Computed values

- Ge5HfN8 (Pm, No. 6): DFT-PBE mean distance from the Hf site to its 4 nearest neighbours 2.009 Å
- Zn3S2Te (P3m1, No. 156): DFT-PBEsol computed band gap 0.24 eV
- ordered Cd0.5Hg0.5S (R3m, No. 160): DFT-PBEsol volume 25.2 Å³ per atom
- zinc-blende InAs (F-43m), -1% uniaxial strain along [001]: DFT (r2SCAN) volume 28.4 Å³ per atom [experiment: unstrained InAs (F-43m): volume 27.79 Å³/atom (diffraction)]
- Nb3AsP2 (Cm), Cm order with 50% unlike pairs: DFT-PBE energy of formation -0.91 eV per atom
- TiGeO4 (P21/c, No. 14): HSEsol computed smallest direct gap 3.095 eV
- BaCd2P2 (P-3m1, No. 164), (0001) plane strained biaxially by -2.4%, remaining dimensions unchanged: PW91 computed smallest direct gap 0.787 eV [experiment: unstrained BaCd2P2 (P-3m1): band gap 1.46 eV (powder, photoluminescence)]
- PbGe11 (P3m1): GFN1-xTB (tight binding) lowest optical phonon at the zone centre (negative if imaginary) 23.95 cm⁻¹
- GaAl3PSbAs2 (Amm2, No. 38), ε_biax = +1.2% in the (001) plane: HSE06@PBE (remark: doubtful: the k-points may have missed a band edge, or a crossing of bands) computed band gap 1.36 eV
- HfSSe, sheet: DFT-PBE ionization potential 5.94 eV
- HoNiAl9 (P63/mmc, No. 194): DFT-PBE volume 17.5 Å³ per atom
- Zn3Se2Te (P-3m1): PBE+D3(BJ) (remark: without LO-TO splitting) top optical phonon 178 cm⁻¹
- ordered Si2.5Ge0.5C2 (Imm2, No. 44), -1% uniaxial deformation along [010]: DFT-PBEsol volume 11.9 Å³ per atom
- Ti3Ta3Al2C4 (P-3m1, No. 164), +4.5% [1-100]/[0001] shear strain: PW91 density of states within about 0.4 eV of the Fermi level 0.316 states/eV per atom
- ordered Hf0.5Zr0.5N (P-6m2, No. 187): DFT-PBEsol density 10.67 g/cm³, mean distance to the nearest neighbour 2.261 Å, lattice constant a 3.144 Å, lattice constant c 5.414 Å, mean distance from the Zr site to its 6 nearest neighbours 2.271 Å
- BaFe2HfO6 (R32): revTPSS density of states within about 0.2 eV of the Fermi level 0.485 states/eV per atom, spin polarisation near the Fermi level -51.38 %, largest spin moment on one atom 2.762 μB
- ordered Sn0.5Si0.5O2 (Cmmm, No. 65), ε_biax = +1.5% in the (010) plane: PW91 computed band gap 0.97 eV
- ordered Ge0.5Si0.5O2 (P63, No. 173): DFT-PBE lowest optical phonon at the zone centre (negative if imaginary) -68.70 cm⁻¹
- WZ GaAs, constrained to the AlAs lattice: DFT-PBEsol lowest optical phonon at the zone centre (negative if imaginary) 57.24 cm⁻¹
- Al3GaSb2As2 (Fmm2, No. 42): DFT-PBEsol bulk modulus 58 GPa
- ZrNb5 (P2/m, No. 10): DFT-PBE lattice constant a 2.936 Å, lattice constant b 4.668 Å, lattice constant c 8.225 Å, density 8.187 g/cm³, mean distance to the nearest neighbour 2.838 Å, β of the conventional cell 90.50 °
- NbWTi2O8 (Cm): DFT-PBEsol volume 12.3 Å³ per atom
- Mg5ZnO6 (P31m), at 10 GPa: DFT-PBEsol volume 10.4 Å³ per atom
- InGaN2 (P63mc), at 2 GPa: rSCAN computed smallest direct gap 0.662 eV [experiment: In0.5Ga0.5N (alloy, wurtzite, P63mc): band gap 1.75 eV (film, 295 K, optical absorption)]
- Sb2SeTe2, 2D sheet, +3% uniaxial strain along the shortest lattice vector: DFT-PBEsol ionization potential 4.96 eV
- L12 VPd3: DFT-PBEsol bulk modulus 212 GPa [experiment: VPd3 (I4/mmm): bulk modulus 180.3 GPa (ultrasonic sound velocities at 10 MHz)]
- ScAlO3 (R-3c), at 20 GPa: DFT-PBEsol volume 8.6 Å³ per atom [experiment: ScAlO3 (Pnma) at ambient pressure: volume 9.30 Å³/atom (293 K, diffraction)]
- WMo3SSe7 (P3m1): PBE+D3(BJ) volume 19.4 Å³ per atom
- Sr2HfSnO6 (I4/m, No. 87), -2% uniaxial deformation along [110]: PBE0@PBE computed smallest direct gap 6.443 eV
- Mg2ZnS3 (P-3m1, No. 164): GW (G0W0@PBE) computed smallest direct gap 3.324 eV
- Tl2PBr (P4/mmm, No. 123): SevenNet-0 (machine-learned potential) (remark: without LO-TO splitting) top optical phonon 98 cm⁻¹
- B2NP (Amm2): r²SCAN+D3(BJ) density 2.207 g/cm³, mean distance to the nearest neighbour 1.577 Å, lattice constant a 7.053 Å, lattice constant b 2.831 Å, lattice constant c 15.06 Å, mean distance from the P site to its 3 nearest neighbours 1.785 Å